1. rhombohedral SnIn2ZnO6 [R3], uniaxially strained by -2.4% along [0001]: PBEsol+D3(BJ) calculated direct band gap 1.320 eV
2. tetragonal Rb4TeHI [I4mm]: DFT-r2SCAN mean atomic volume 41 Å³/atom
3. orthorhombic InZn5Rh4La2 [Cmmm]: DFT-PBEsol calculated bandgap energy 0.0 eV
4. orthorhombic ordered K0.25Rb0.75ClF [Amm2]: DFT-r2SCAN lowest ω_opt(Γ) (< 0 if imaginary) 46.93 1/cm
5. monoclinic ordered ZrS0.5Se0.5Te [Pm]: rVV10 lowest ω_opt(Γ) (< 0 if imaginary) 67.83 1/cm
6. trigonal Zn2Pt [P-3m1]: r2SCAN+rVV10+SOC mean atomic volume 14 Å³/atom
7. tetragonal platinum [I4/mmm]: vdW-DF3-opt1 in-plane ρλ product 4.074 10⁻¹⁶ Ω m², ρλ figure of merit for c-axis transport 3.409 10⁻¹⁶ Ω m², ΔE vs. FCC 7.42 meV/atom
8. monoclinic Fe3Mn2 [C2/m]: DFT-HSE06 (remark: doubtful) mean atomic volume 14 Å³/atom
9. orthorhombic Ga2Au3Ca [Cmmm]: r2SCAN+SOC calculated bandgap energy 0.0 eV
10. ZnO2 [Pa-3], +2% biaxial strain in the (001) plane: RS-DDH calculated bandgap energy 5.3 eV [lab value: ZnO2 (Pa-3): band gap = 4.5 eV (nanostructure, optical measurement)]
11. trigonal Cu2BaGeS4 [P3_121], -0.8% equibiaxial strain in (0001): DFT-r2SCAN (remark: without LO-TO splitting) highest-frequency Γ mode without LO–TO splitting 393 1/cm
12. CsKS [F-43m]: PBEsol+D3 average electron effective mass 0.34 m0
13. trigonal HfFr2F6 [P-3m1]: PET-MAD-S 1.6 (machine-learned potential) lowest ω_opt(Γ) (< 0 if imaginary) 46.38 1/cm
14. trigonal Zn2CdCu3Te6 [P3m1]: DFT-PBEsol formation enthalpy -0.1 eV atom⁻¹
15. Mg2Pt2Ga [C2/m]: PET-OMat-S (machine-learned potential) mean atomic volume 18 Å³/atom
16. tetragonal GaCd2NaO4 [I-42m]: vdW-DF3-opt2 average electron effective mass 0.18 m0
17. tetragonal Ag4Mg2La [I4/mmm]: DFT-PBEsol (remark: doubtful) density of states within about 0.2 eV of the Fermi energy 0.545 states/eV per atom
18. rhombohedral Cu3Ir4 [R3]: DFT-r2SCAN lowest ω_opt(Γ) (< 0 if imaginary) 99.92 1/cm
19. tetragonal InCu2Ni [P4/mmm]: DFT-r2SCAN ρ_ab (phonon-limited, 300 K) 7.202 micro-ohm cm, phonon-limited resistivity along the c axis at room temperature 9.696 micro-ohm cm, electron-phonon coupling constant λ 0.263, 300 K electron mean free path 11.06 nm
20. Mg7S2Se3Te2 [R3m]: DFT-PBEsol calculated bandgap energy 1.3 eV
21. monoclinic NaHTe [C2]: DFT-PBEsol average Te-site bond length (first coordination sphere) 1.693 Å
22. trigonal NiPSe [P3m1]: RPA@r2SCAN formation enthalpy -0.1 eV atom⁻¹
23. cubic PdZrSrBaO6 [F-43m]: MACE-MPA-0+D3(BJ) (machine-learned potential) formation enthalpy -2.5 eV atom⁻¹
24. tetragonal SnCu2Mg2Sb [P-4m2]: PET-OMAD-S (machine-learned potential) polycrystalline shear wave velocity 2.549 km s⁻¹, Debye temperature derived from elastic moduli 314.2 K
25. tetragonal AlOs6Si [P4/mmm], cell parameters taken from Ni6AlSi: DFT-r2SCAN density of states within about 0.2 eV of the Fermi energy 1.030 states/eV per atom
26. Y5SbBi4 [Immm]: DFT-PBEsol density of states within about 0.2 eV of the Fermi energy 0.157 states/eV per atom, Voigt–Reuss–Hill shear modulus 34.19 GPa, VRH-averaged elastic modulus E 86.35 GPa, Poisson's ratio (Voigt–Reuss–Hill average) 0.263, polycrystalline longitudinal elastic wave velocity v_l 3.700 km s⁻¹, polycrystalline shear wave velocity 2.099 km s⁻¹
27. rhombohedral ordered LiMg0.5Cd0.5N [R3m]: r2SCAN+D3(BJ) calculated direct band gap 0.819 eV
28. orthorhombic ordered In0.4Ga0.6P0.4As0.6 [Imm2], -1% equibiaxial strain in (001): DFT-HSE06 longest center-to-vertex distance in the Ga coordination polyhedron 2.465 Å, lattice strain perpendicular to the (001) planes 0.915 %
29. trigonal silver aluminium selenide [P3m1], +1.5% axial strain along [1-100] at fixed cross-section: revTPSS elastic strain energy 1.461 meV/atom, uniaxial tensile stress (negative in compression) 1.470 GPa
30. Cs2NaInBr3Cl3 [Fmm2]: MACE-MPA-0 (machine-learned potential) Debye temperature derived from elastic moduli 162.1 K
31. Pt2Mo-type Ni2V [Immm], -0.8% equibiaxial strain in (001): DFT-PBEsol (remark: without LO-TO splitting) highest-frequency Γ mode without LO–TO splitting 286 1/cm
32. Al4P2AsSb [P3m1]: DFT-PBEsol mean atomic volume 23 Å³/atom